Computed values

GGA-PBE run on monoclinic CdBiS₂Br (C2/m), (100) face, 13.3 Å thick finished: theoretical direct band gap = 0.889 eV
HSE run on monoclinic Ge₅SSe₂Te₂ (Cm), (010) face, 6.0 Å thick (remark: doubtful: the cell's symmetry or starting geometry may have kept it from a lower structure) finished: theoretical direct band gap = 1.143 eV
PBE0@PBE run on rhombohedral Al₂PAs (R3m), (112̄0) face, 11.8 Å thick finished: theoretical direct band gap = 2.851 eV
PBE+D3(BJ) run on monoclinic Sb₄S₃Se₃ (P2/m) (remark: doubtful: the gap is so narrow that the bands may be crossed or inverted) finished: theoretical direct band gap = 0.049 eV [experiment: Sb4S3Se3 (alloy, Pnma): band gap 1.33 eV (nanostructure, optical absorption)]
PBE0@PBE run on rhombohedral Al₂SeS (R3m) finished: theoretical direct band gap = 3.939 eV
HSE06@PBE run on low quartz (SiO₂), (0001) face, 7.4 Å thick finished: theoretical direct band gap = 5.437 eV [experiment: bulk SiO2 (P42/mnm): optical gap 8.75 eV (single crystal, 290 K, optical absorption threshold)]
HSE06@PBE run on monoclinic tungsten molybdenum sulfide WMoS₄ (Pm), sheet, 1-layer finished: theoretical direct band gap = 2.353 eV [experiment: bulk Mo0.5W0.5S2 (alloy, P63/mmc): smallest direct gap 1.86 eV (300 K, A exciton transition energy, exciton binding not added)]
GGA-PBEsol run on rhombohedral indium aluminum antimonide InAlSb₂ (R3m) (remark: doubtful: the gap is so narrow that the bands may be crossed or inverted) finished: theoretical direct band gap = 0.139 eV
PBE0@PBE run on monoclinic Hf₂N₂O (C2/c) finished: theoretical direct band gap = 4.056 eV
r²SCAN run on β-Zr₂N₂S finished: theoretical direct band gap = 1.971 eV
GGA-PBEsol run on M'-type YTaO₄, (010) face, 10.8 Å thick finished: theoretical direct band gap = 4.176 eV [experiment: bulk YTaO4 (C2/c): optical gap 5.0 eV (single crystal, absorption edge from Tauc plots of polarized transmittance)]
HSEsol run on zinc-blende InN finished: theoretical direct band gap = 0.311 eV [experiment: band gap 0.61 eV (zincblende, direct)]
RPBE+D3 run on cadmium telluride CdTe, (110) face, 11.7 Å thick finished: theoretical direct band gap = 1.402 eV [experiment: bulk CdTe (sphalerite, F-43m): band gap 1.5 eV (at Γ)]
GLLB-SC run on rhombohedral HfSiC₂ (R3m) finished: theoretical direct band gap = 2.497 eV
HSE run on anhydrite (CaSO4) (Cmcm), (001) surface, 10.5 Å film finished: theoretical direct band gap = 7.806 eV
HSE06@PBE run on LiInBr2I2 (P2/m), sheet, 2 layers finished: theoretical direct band gap = 2.522 eV
AM05 run on wurtzite AlP finished: theoretical direct band gap = 2.370 eV [experiment: AlP (F-43m): smallest direct gap 3.56 eV (300 K)]
HSE run on monoclinic As₂Sb₂SeTe₅ (Pm), sheet, 1-layer finished: theoretical direct band gap = 0.986 eV
HSE06@PBE run on clausthalite (PbSe), (110) face, 13.1 Å thick finished: theoretical direct band gap = 1.411 eV [experiment: bulk PbSe (rocksalt, Fm-3m): smallest direct gap 0.29 eV (300 K, direct)]
HSE06@PBE run on GeSiO4 (Cmmm) finished: theoretical direct band gap = 4.625 eV
vdW-DF-cx run on Cu2O (Pn-3m) finished: theoretical direct band gap = 0.620 eV [experiment: band gap 2.17 eV (cuprite)]
DFT-LDA run on Zn4S2SeTe (Cm), (010) surface, 6.1 Å film finished: theoretical direct band gap = 1.983 eV
vdW-DF2 run on gray As, (112̄0) face, 5.7 Å thick (remark: doubtful: the gap is so narrow that the bands may be crossed or inverted) finished: theoretical direct band gap = 0.358 eV [experiment: bulk As (Cmce): band gap 0.29 eV (quoted from a scanning tunnelling study)]
PBE+D4 run on A-La₂O₃, (0001) face, 18.5 Å thick finished: theoretical direct band gap = 3.991 eV [experiment: La2O3 (C-form, Ia-3): optical gap 5.6 eV (film, onset of strong absorption, UV absorption edge)]
HSE06@PBE run on monoclinic Sn₂SeTe (C2/m) finished: theoretical direct band gap = 0.575 eV
AM05 run on γ-Y2Si2O7 (P21/c), (010) surface, 10.8 Å film finished: theoretical direct band gap = 4.362 eV
RPBE run on diamond-cubic Ge (Fd-3m), (110) surface, 4.0 Å film, hydrogen-capped finished: theoretical direct band gap = 2.042 eV
PBE+D3(BJ) run on rhombohedral In₂PSb (R3m), (112̄0) face, 6.6 Å thick finished: theoretical direct band gap = 0.565 eV
r²SCAN+D3(BJ)-ATM run on ThSiO4 (I41/amd), (110) surface, 5.0 Å film finished: theoretical direct band gap = 4.374 eV
GGA-PBE run on rhombohedral scandium thallium selenide ScTlSe₂ (R3̄m), (112̄0) face, 3.9 Å thick finished: theoretical direct band gap = 2.060 eV
PBE0@PBE run on monoclinic hafnium zirconium oxide HfZrO₄ (Pc), (010) face, 5.2 Å thick finished: theoretical direct band gap = 6.538 eV
PBE0@PBE run on orthorhombic yttrium oxide Y₂O₃ (Pccn), (010) face, 6.1 Å thick finished: theoretical direct band gap = 5.059 eV [experiment: bulk Y2O3 (Ia-3): band gap 5.6 eV (approximate value)]